Computed values

HfZr3N4 (P-3m1) by DFT-r2SCAN -> cell volume per atom 12.0 Å³/atom
Ga5Ta6 (P63/mmc) by DFT-r2SCAN -> cell volume per atom 16.9 Å³/atom
Ca3Ba3Sb2N2 (P63/mmc) by r2SCAN+rVV10 -> cell volume per atom 27.4 Å³/atom
alpha-titanium silicon carbide by DFT-r2SCAN -> cell volume per atom 12.0 Å³/atom [observed: volume = 11.89 Å³/atom (diffraction)]
Fe3TbB2 (P6/mmm) by DFT-r2SCAN -> cell volume per atom 11.8 Å³/atom
InLa2Te (Cmcm) by DFT-r2SCAN -> cell volume per atom 33.8 Å³/atom
Sn2ZnCdSb4 (I-4) by r2SCAN+rVV10 -> cell volume per atom 32.7 Å³/atom
indium monotelluride-I by r2SCAN+rVV10 -> cell volume per atom 32.0 Å³/atom [observed: InTe (Fm-3m): volume = 29.22 Å³/atom (diffraction)]
La4O4S3 (Amm2) by DFT-HSE06 -> cell volume per atom 19.9 Å³/atom
MoNbZr (P4/nmm) by r2SCAN+rVV10 -> cell volume per atom 18.6 Å³/atom
kappa-phase FeW4Zr9 by DFT-r2SCAN -> cell volume per atom 20.3 Å³/atom
NbCoLaCaO6 (Pc) by r2SCAN+U -> cell volume per atom 12.4 Å³/atom
RhAgS2 (P21/m) by DFT-r2SCAN -> cell volume per atom 19.3 Å³/atom
Li6Sb2As (P-62m) by DFT-r2SCAN -> cell volume per atom 18.3 Å³/atom
Cs2NaInCl6 (Fm-3m) by DFT-r2SCAN -> cell volume per atom 29.6 Å³/atom
Sn2MgO3 (Pnma) by DFT-r2SCAN -> cell volume per atom 15.7 Å³/atom
Y2CaTe3 (P-3m1) by r2SCAN+rVV10 -> cell volume per atom 29.8 Å³/atom
Mg4RbAs2P (P4/mmm) by r2SCAN+rVV10 -> cell volume per atom 25.0 Å³/atom
ZnAlAsS (R3m) by HSEsol -> cell volume per atom 20.9 Å³/atom
Sr2CaO3 (Fddd) by DFT-r2SCAN -> cell volume per atom 16.0 Å³/atom
BaSn2O3 (C2/c) by r2SCAN+rVV10 -> cell volume per atom 20.4 Å³/atom
Hf5Si3 (P63/mcm) by DFT-r2SCAN -> cell volume per atom 18.3 Å³/atom
MnMgBi2O6 (C2/c) by r2SCAN+U -> cell volume per atom 11.9 Å³/atom
MoNbS4 (Pm) by rev-vdW-DF2 -> cell volume per atom 18.4 Å³/atom